Computed values

## Pb4SnS5 [I4/m]
HLE16 results
calculated lowest direct band-gap energy E_dir: 1.290 eV

## CdHg4S5 [Cm]
hybrid DFT (HSE06) results
calculated lowest direct band-gap energy E_dir: 0.678 eV

## (110) Zn2OSe surface [I-42d], film thickness 7.2 Å
HSE12 results
calculated lowest direct band-gap energy E_dir: 2.784 eV

## LaBiO4 [C2/c]
hybrid DFT (HSE06) results
calculated lowest direct band-gap energy E_dir: 2.692 eV

## (010) Ag2CdGeSe3Te surface [Cm], film thickness 12.6 Å
HISS results
calculated lowest direct band-gap energy E_dir: 1.979 eV

## (001) HfO2 surface [Pbcn], film thickness 10.4 Å
hybrid DFT (HSE06) results
calculated lowest direct band-gap energy E_dir: 5.133 eV
experimental value: bulk HfO2 (phase not stated): smallest direct gap = 5.9 eV

## orthorhombic CsMnO4
HISS+SOC results
calculated lowest direct band-gap energy E_dir: 4.261 eV

## TiSn4Se10 [C2/m]
HISS results
calculated lowest direct band-gap energy E_dir: 1.553 eV

## (110) chalcopyrite BeGeN2 surface, film thickness 8.9 Å
hybrid DFT (HSE06) results
calculated lowest direct band-gap energy E_dir: 3.450 eV
experimental value: bulk BeGeN2 (Pmc21): band gap = 4.9 eV (powder, diffuse reflectance)

## AgAlO2 [I-42d]
HISS results
calculated lowest direct band-gap energy E_dir: 3.540 eV

## Hg2SeTe [P-4m2], (100) surface, 15.7 Å film
HISS+SOC results
calculated lowest direct band-gap energy E_dir: 0.710 eV

## MgAs2, slab cut parallel to the (001) plane, about 8 Å thick, with bismuth in place of the outermost arsenic
HISS results
calculated lowest direct band-gap energy E_dir: 1.827 eV

## (110) Cs2HfCl4Br2 surface [C2/m], film thickness 12.7 Å
DFT (r2SCAN) results
calculated lowest direct band-gap energy E_dir: 4.202 eV

## Ba2InO3Cl [P4/nmm], (100) surface, 6.3 Å film
HISS results
calculated lowest direct band-gap energy E_dir: 3.748 eV

## (110) BaScAuTe3 surface [Cmcm], film thickness 12.5 Å
HSEsol results
remark: doubtful: the cells may differ in a second way, such as a distortion that only some of them made, so their differences needn't come from the stated change
calculated lowest direct band-gap energy E_dir: 1.599 eV

## PoHgSe2 [C2/m], ultrathin sheet, 4-layer
HSEsol results
calculated lowest direct band-gap energy E_dir: 1.143 eV